Calculated properties

rutile SnO2 (P42/mnm), -1% biaxial strain in the (001) plane; MACE-MPA-0 (machine-learned potential); volume per atom: 12 A^3/atom; vs observed: unstrained SnO2 (P42/mnm): volume = 11.92 Å³/atom (diffraction)
monoclinic ordered CoGe0.5Si0.5 (P21), uniaxial strain ∥ [100]: +2%, transverse dimensions constant; CHGNet 0.3.0+D3(BJ) (machine-learned potential); strain energy per atom: 3.582 meV per atom; uniaxial stress σ (positive in tension): 4.610 GPa
Pd6GeSi5 (P4mm); PBE; density of electronic states g(E) within roughly 0.4 eV on either side of the Fermi level: 0.247 states/eV per atom
tetragonal intermetallic Fe2Co2PdNi (P4/mmm); EAM (force field); lowest ω_opt(Γ) (< 0 if imaginary): 120.9 cm⁻¹
tetragonal YTaO4 (yttrium tantalum oxide) (P-4m2); GW (G0W0@LDA); theoretical band gap: 3.9 eV; vs observed: YTaO4 (phase not stated): optical gap = 5.2 eV (luminescence excitation spectrum)
trigonal As2 Ga3 P1 (P3m1); PBE; harmonic mean of the directional hole effective masses: 0.089 m₀; G_VRH: 43.92 GPa; VRH Young's modulus: 108.2 GPa; elastic tensor component C11: 132.5 GPa; elastic tensor component C12: 38.12 GPa
trigonal ordered GaTe0.25Se0.75 (P3m1); SevenNet-l3i5+D3(BJ) (machine-learned potential); G_VRH: 11.49 GPa; VRH Young's modulus: 30.41 GPa; elastic tensor component C11: 63.22 GPa; elastic tensor component C12: 28.03 GPa; elastic tensor component C13: 13.75 GPa; elastic tensor component C33: 36.73 GPa
orthorhombic intermetallic MnFeCo3Ni3 (Pmm2), fixed MnFePd3Ni3 cell; PBEsol; average distance from each atom to its closest neighbor: 2.564 Å; mean Co-site bond distance (CN = 12): 2.609 Å
cubic Pd (Fm-3m), (001) plane strained biaxially by -1%; MACE-MPA-0 (machine-learned potential); volume per atom: 15 A^3/atom; vs observed: unstrained Pd (Fm-3m): volume = 14.71 Å³/atom (diffraction)
wurtzite MgO; WC; theoretical band gap: 3.0 eV; vs observed: MgO (phase not stated): band gap = 7.8 eV (bulk value, approximate)
orthorhombic Sr2BiNbO6 (strontium bismuth niobium oxide) (Pmm2); PBE (remark: doubtful: it includes the strain energy of another functional's geometry); ΔHf: -2.5 eV per atom
trigonal C2 Si1 Ti1 (P3m1); PBEsol; harmonic mean of the directional hole effective masses: 1.439 m₀; G_VRH: 75.45 GPa; VRH Young's modulus: 199.9 GPa; elastic tensor component C11: 340.1 GPa; elastic tensor component C12: 120.7 GPa
tetragonal intermetallic PtCu2 (I4/mmm); PBEsol; ΔHf: -0.1 eV per atom
trigonal Cd1 S2 Se2 Zn3 (P3m1), fixed MgZn3S2Se2 cell; HSE06@PBE; theoretical band gap: 1.7 eV
orthorhombic Al1 As1 Ga1 P1 (Pmm2), at a pressure of 4.5 GPa; PBEsol; longest P bond length in the first coordination shell: 2.340 Å; dilatation ΔV/V: -5.017 %
trigonal ZnS (zinc sulfide) (P3m1); revTPSS; harmonic mean of the directional hole effective masses: 0.399 m₀; vs observed: ZnS (phase not stated): hole mass = 0.58 m_e (300 K, zincblende and wurtzite not distinguished)
ordered AlSe0.5S0.5, 2D slab, in-plane εxx = εyy = +3%; PBEsol; conduction band minimum below the vacuum level: 4.1 eV
orthorhombic PtNiSi2 (platinum nickel silicide) (Pmn21), (100) plane strained biaxially by +0.8%; AM05; density of electronic states g(E) within roughly 0.2 eV on either side of the Fermi level: 0.306 states/eV per atom
Hf1 S2 Se2 Sn1, 2D slab, in-plane εxx = εyy = -1.6%; PW91; density of electronic states g(E) within roughly 0.2 eV on either side of the Fermi level: 0.148 states/eV per atom
Li2Pt (P6/mmm); PET-MAD-S 1.6 (machine-learned potential); ΔHf: -0.6 eV per atom
orthorhombic Bi1 Cl2 Cu1 S1 (Cmcm), uniaxial strain ∥ [010]: -3%, transverse dimensions constant; MACE-MPA-0 (machine-learned potential) (remark: without LO-TO splitting); maximum zone-center phonon frequency (no LO-TO splitting): 335 cm⁻¹
hexagonal LiFeN (lithium iron nitride) (P63mc), +1.5% uniaxial deformation along [0001]; GW (G0W0@PBE); theoretical band gap: 0.5 eV
HfSiC2 (P3m1), on the lattice of TiSiC2; HSEsol; theoretical min. direct gap: 1.327 eV
face-centered cubic Pt; PET-OMAD-S (machine-learned potential); G_VRH: 39.67 GPa; VRH Young's modulus: 113.3 GPa; elastic tensor component C11: 296.9 GPa; elastic tensor component C12: 246.9 GPa; elastic tensor component C44: 54.09 GPa; isotropic Poisson ratio (VRH): 0.428; vs observed: shear modulus = 61 GPa (fcc), Young's modulus = 172 GPa (in tension), C11 = 346.7 GPa (fcc, 298 K), C12 = 250.7 GPa (single crystal, 300 K), C44 = 76 GPa (fcc), Poisson's ratio = 0.38 (293 K)
orthorhombic Ga2 In2 Se3 Te1 (Fmm2), +5.4% [010]/[001] shear strain; PBEsol; strain energy per atom: 3.050 meV per atom; shearing stress (τ): 0.772 GPa
trigonal SrAl2Si2 (strontium aluminum silicide) (P-3m1); PBEsol; density of electronic states g(E) within roughly 0.2 eV on either side of the Fermi level: 0.151 states/eV per atom; directionally averaged bare plasma frequency: 2.099 eV; Drude plasma energy ħω_p along the c axis: 1.409 eV; direction-averaged ρλ: 57.59 10⁻¹⁶ Ω m²; in-plane ρλ product: 47.51 10⁻¹⁶ Ω m²; c-axis resistivity scaling figure of merit (ρ0λ): 100.0 10⁻¹⁶ Ω m²
hexagonal HfMoN2 (hafnium molybdenum nitride) (P-6m2); PW91; density of electronic states g(E) within roughly 0.2 eV on either side of the Fermi level: 0.614 states/eV per atom; Fermi velocity averaged over the Fermi surface: 2.787 10⁵ m/s
monoclinic ordered Cd0.75Hg0.25Se (Pm); HSE06@PBE; theoretical band gap: 1.0 eV
monoclinic NaOH (P21/m); PBEsol; θD from the mean sound velocity: 379.1 K
tetragonal C1 N1 Nb1 Zr1 (P4/mmm); PBEsol; volume per atom: 11 A^3/atom
TlSe-type TlInS2 (I4/mcm); optB88-vdW; volume per atom: 27 A^3/atom; vs observed: TlInS2 (P63/mmc): volume = 23.43 Å³/atom (diffraction)
kesterite Ag2ZnSnS4; vdW-DF-cx; ΔHf: -0.5 eV per atom